When rutile GeO₂ (space group P4₂/mnm) is calculated with SCAN, the bulk modulus is 244 GPa. When it is measured, the bulk modulus is 250 GPa (rutile type). We ran r²SCAN+rVV10 on LuNi₂B₂C (space group I4/mmm) and found that its bulk modulus is 208 GPa. We ran rev-vdW-DF2 on CuAu-type NbIr and found that its bulk modulus is 271 GPa. When it is measured, the bulk modulus is 301 GPa (CuAu type). We ran vdW-DF-cx on rhombohedral B₄C (space group R3̄m) and found that its bulk modulus is 227 GPa. In experiments on it, the bulk modulus is 234.9 GPa (ceramic, 298 K, ultrasonic). We ran HSE06+D3, Reuss's bound, as under hydrostatic pressure on Na2Mg(CO3)2 (space group R-3) and found that its bulk modulus is 76 GPa. As measured, it has a bulk modulus of 71.1 GPa (single crystal, synchrotron single-crystal XRD in a diamond-anvil cell to 13.7 GPa). When monazite EuPO₄ is calculated with GGA-PBEsol, the bulk modulus is 109 GPa. In the lab, EuPO4 (P21/c) shows a bulk modulus of 127 GPa (polycrystal). When Mn₂SiO₄ (space group Pnma) is calculated with PET-OMat, Reuss's bound at 300 K, on a structure that the potential relaxed and DFT didn't, the bulk modulus is 108 GPa. In experiments on Mn2SiO4 (Pnma), the bulk modulus is 129.8 GPa (single crystal, 295 K, Brillouin spectroscopy). We ran vdW-DF3-opt2 on half-Heusler HfNiSn and found that its bulk modulus is 135 GPa.